DFT results

* tetragonal ZnCN2 (110) in I-42d, No. 122, d_slab = 9.3 Å: DFT (r2SCAN) surface energy γ 0.41 J/m2
* rhombohedral ZrHgS2 in R-3m, No. 166, neutral antisite Hg on the Zr sublattice, 28-atom cell, chemical potentials of the pure elements: optB88-vdW (remark: doubtful: it includes the strain energy of another functional's geometry) formation enthalpy 5.21 eV
* La2Ru3Ni in R-3m, Sr substituting for La, 1 in 8: MACE-MPA-0 (machine-learned potential) substitution energy 1.32 eV
* tetragonal NiTl6 in P4/mmm, No. 123: hybrid DFT (HSE06) density of states within about 0.4 eV of the Fermi energy 0.436 states/eV per atom
* orthorhombic InAlAsSb (100) in Pmn21, No. 31, d_slab = 15.1 Å: DFT-PBEsol valence band maximum below the vacuum level 4.91 eV
* orthorhombic Zn2AlNO2 in Cmc21, No. 36, Al-site Ga, on 1 of 6 sublattice sites: AM05 (remark: doubtful: it includes the strain energy of another functional's geometry) substitution energy 2.09 eV
* orthorhombic Mg4Co3RhSi2 in Amm2, No. 38: DFT (r2SCAN) cell volume per atom 14.5 Å3/atom
* CdNiF4, film, in (010) orientation,, ~10 Å slab cut parallel to the {110} planes of the tetragonal parent structure: DFT (r2SCAN) electron affinity (EA) 4.90 eV
* Ca5Ge3O11 in P-1: hybrid DFT (HSE06) a-axis lattice constant 6.991 Å, unit cell dimension b 6.996 Å, c-axis lattice parameter 11.05 Å; vs lab value: c = 10.998 Å (single crystal, single-crystal X-ray diffraction, on the paper's own axes)
* tetragonal Mg4La5Ag in P4/mmm, No. 123: r2SCAN+D3(BJ)-ATM density of states within about 0.4 eV of the Fermi energy 0.993 states/eV per atom
* orthorhombic YPdGa2 in Cmcm, No. 63, Ga-site Sn, on 1 of 16 sublattice sites: optPBE-vdW (remark: doubtful: it includes the strain energy of another functional's geometry) substitution energy 0.23 eV
* tetragonal VPt12Pd3 in P4/mmm, No. 123: HSEsol density of states within about 0.4 eV of the Fermi energy 0.935 states/eV per atom
* rhombohedral HfTi3Cr3N7 in R3m, No. 160: DFT-PBEsol a-axis lattice constant 3.006 Å, c-axis lattice parameter 49.60 Å
* K4Ag2SbBi in Amm2, neutral K vacancy (site 2 of 2), 32-atom cell: DD-PBE0 (remark: doubtful) net spin magnetisation per cell 1 μB
* AsSeCl, neutral Cl vacancy in a sheet, 36-atom cell: PBEsol+D3(BJ) (remark: doubtful) net spin magnetisation per cell 0.907 μB
* Sr2ZnGa4Ge3 in P-4m2, neutral Ga vacancy (site 3 of 3), 30-atom cell: SOGGA11 density of states within about 0.4 eV of the Fermi energy 0.287 states/eV per atom
* Be2Hf in P6/mmm: r2SCAN+SOC density of states within about 0.4 eV of the Fermi energy 0.514 states/eV per atom
* cubic La3CoSn in Pm-3m, No. 221, Co-site Ir, on 1 of 8 sublattice sites: MS-PBEl (remark: doubtful: it includes the strain energy of another functional's geometry) substitution energy -0.57 eV
* Rh in R-3m, (0001) surface, 19.6 Å film: DFT-PBEsol density of states within about 0.2 eV of the Fermi energy 1.604 states/eV per atom
* orthorhombic PbZrO3 in Imma, No. 74, neutral O vacancy defect (site 1 of 2), 30-atom cell, chemical potentials of the pure elements: DFT-PBEsol (remark: doubtful: this method may have relaxed the cell to another structure than the given one) formation enthalpy 5.28 eV
* monoclinic La2AgSi2 in C2/m, No. 12: r2SCAN-L (remark: doubtful: it includes the strain energy of another functional's geometry) formation energy from the elements -0.62 eV atom⁻¹
* RbLi2F3 in I4/mmm, (100) surface, 3.8 Å film: DFT (r2SCAN) calculated E_g 6.62 eV
* tetragonal Hf2FeIr2CoGa2 in P-4m2, No. 115, neutral antisite Fe on the Co sublattice, cell size N_atoms = 32: DFT-PBEsol (remark: doubtful) density of states within about 0.4 eV of the Fermi energy 0.390 states/eV per atom, spin polarisation in the vicinity of the Fermi level 12.08 %, net spin magnetisation per cell 2.725 μB, largest atomic spin magnetic moment 0.885 μB
* tetragonal V5W11 in P4/mmm, No. 123, neutral vanadium vacancy defect (site 1 of 3), 32-site supercell, μ_V at the V-rich limit: DFT (r2SCAN) formation enthalpy 4.47 eV